Calculated properties

When Ni₃Sb in #221 is calculated with r2SCAN meta-GGA, the density of electronic states g(E) within roughly 0.2 eV on either side of the Fermi level is 0.854 states/eV per atom, the mean Fermi velocity ⟨vF⟩ is 2.758 10⁵ m/s, the GH is 66.53 GPa, the Hill-averaged Young's modulus is 178.4 GPa, the c11 is 265.1 GPa and the c12 is 147.7 GPa.

When FeNiB₂ in #11 (-0.8% axial strain in the [001] direction) is calculated with DFT (PBEsol), the a is 3.933 Å, the lattice parameter b is 3.028 Å, the unit-cell parameter c is 5.158 Å, the ρ is 7.365 g/cm^3, the mean nearest-neighbour distance is 1.944 Å and the minimum distance from Fe to its nearest neighbors is 2.066 Å.

When BaSrZr₂O₆ in #123 (+1% (001) biaxial strain) is calculated with r2SCAN meta-GGA, the calculated electronic band gap is 3.7 eV.

When SnFCl in #129 (lattice parameters set to PbFCl values) is calculated with AM05, the lowest zone-centre optic mode frequency (negative when imaginary) is -47.75 cm^-1.

We ran GW (G₀W₀@LDA) on rock-salt CsF and found that its calculated electronic band gap is 8.2 eV. Experimentally, it has a band gap of 10.0 eV.

We ran DFT-LDA on KYF₄ in #166 and found that its V/N is 15 Å3/atom. When KYF4 (P32) is measured, the volume is 16.39 Å³/atom (293 K, diffraction).

We ran DFT (PBE) on ordered W₀.₅Mo₀.₅ in #65 and found that its lowest zone-centre optic mode frequency (negative when imaginary) is 139.4 cm^-1.

We ran WC on PtNi₂RuAl₂ in #99 and found that its density of electronic states g(E) within roughly 0.2 eV on either side of the Fermi level is 0.903 states/eV per atom.

We ran PBE+U on Gd₂FeRh₅C₂ in #127 and found that its V/N is 14 Å3/atom.

When RbFeMo2O8 in P-3m1 is calculated with PBE+U, the maximum site-projected spin moment is 4.086 μ_B. Experiment gives RbFeMo2O8 (P-3) an ordered moment of 3.9 μB (for Fe, 2 K, neutron diffraction).

When Li7Pb2 in Cmmm is calculated with r2SCAN meta-GGA, the V/N is 18 Å3/atom. In experiments on Li7Pb2 (P-3m1), the volume is 18.66 Å³/atom (diffraction).

When Si₂CGe in #25 is calculated with r2SCAN+rVV10, the V/N is 15 Å3/atom.

When Ge₄SiC₃ in #156 is calculated with DFT (PBE) (remark: doubtful), the density of electronic states g(E) within roughly 0.2 eV on either side of the Fermi level is 0.235 states/eV per atom.

We ran MACE-MPA-0 (machine-learned potential) on CuInO₂ in #156 (-2.25% (0001) biaxial strain) and found that its strain energy Es is 9.213 meV atom⁻¹ and its mean in-plane stress (negative in compression) is -4.608 GPa.

When PtNi₃Si₄ in #146 is calculated with DFT (PBEsol), the density of electronic states g(E) within roughly 0.2 eV on either side of the Fermi level is 0.397 states/eV per atom.

When FeSi-type RuSi is calculated with DFT (PBE), the V/N is 13 Å3/atom.

When LiH in Fm-3m (-1.5% uniaxial strain along [110]) is calculated with DFT (PBE) (remark: without LO-TO splitting), the highest optical phonon frequency at Γ is 621 cm^-1. In the lab, unstrained LiH (Fm-3m) shows a highest zone-centre phonon of 590.4 cm⁻¹ (zone-centre TO phonon).

When Cs4Fe3NiF12 in Im-3m is calculated with r2SCAN meta-GGA, the net magnetization is 0.5 μB per atom.

When an ultrathin sheet of As₂S₃ (lattice parameters set to As₂Se₃ values) is calculated with DFT (PBE), the electron affinity is 5.0 eV.

We ran B3LYP on ordered CdS₀.₅Te₀.₅ in #156 (+2% (0001) biaxial strain) and found that its calculated minimum direct energy gap is 1.167 eV.

When ordered Ga₀.₈Al₀.₂As in #82 (-2.4% (001) biaxial strain) is calculated with DFT (PBEsol), the perpendicular strain ε⊥ along the (001) normal is 2.254 %.

When Ru2IrNiAl4 in R-3m is calculated with PET-OMat-S (machine-learned potential), the c44 is 110.2 GPa, the νH is 0.253, the polycrystalline longitudinal sound velocity is 6.289 km s⁻¹, the aggregate shear-wave velocity VS is 3.619 km s⁻¹ and the Debye temperature (elastic) is 506.5 K.

When an ultrathin sheet of WTiS₂Te₂ is calculated with DFT-LDA, the density of electronic states g(E) within roughly 0.2 eV on either side of the Fermi level is 0.717 states/eV per atom.

When NaSc₂AuO₄ in #12 is calculated with SevenNet-0 (machine-learned potential), the GH is 29.78 GPa and the Hill-averaged Young's modulus is 82.32 GPa.

We ran DFT (PBEsol) on L10 NiFe (+0.75% axial strain in the [001] direction) and found that its net magnetization is 1.6 μB per atom. As measured, unstrained Fe0.5Ni0.5 (alloy, Fm-3m) has a saturation moment per atom of 1.56 μB (single crystal, 300 K, disordered, volume magnetization).

When 1T-Li₂MnO₂ (under uniaxial strain of +1.5% in the [0001] direction, other dimensions fixed) is calculated with DFT-LDA, the maximum site-projected spin moment is 4.288 μ_B.

When Nd₂CuO₄ in #139 (-1.5% (001) biaxial strain) is calculated with r2SCAN meta-GGA, the net magnetization is 0.8 μB per atom.

We ran SevenNet-l3i5 (machine-learned potential) on Zr₃Mo₂AlN₆ in #156 and found that its c11 is 358.8 GPa, its c12 is 183.8 GPa, its c13 is 190.4 GPa, its c33 is 503.3 GPa and its c44 is -84.32 GPa.

We ran DFT (PBE) on CsK3Cl4 in Pm-3m (+1.6% biaxial strain in the (001) plane) and found that its V/N is 37 Å3/atom.

We ran PET-OMat-S (machine-learned potential) on Y₅N₃P₂ in #166 and found that its GH is 76.59 GPa, its Hill-averaged Young's modulus is 188.8 GPa, its c11 is 199.8 GPa, its c12 is 74.08 GPa, its c13 is 70.51 GPa and its c33 is 232.8 GPa.

We ran MACE-MPA-0 (machine-learned potential) on In₃B₃P₅As in #156 (-2% axial strain in the [0001] direction) and found that its V/N is 19 Å3/atom.

We ran r2SCAN meta-GGA on InGa₄AlAs₆ in #156 and found that its a is 4.047 Å, its unit-cell parameter c is 20.07 Å, its ρ is 5.076 g/cm^3 and its mean nearest-neighbour distance is 2.473 Å.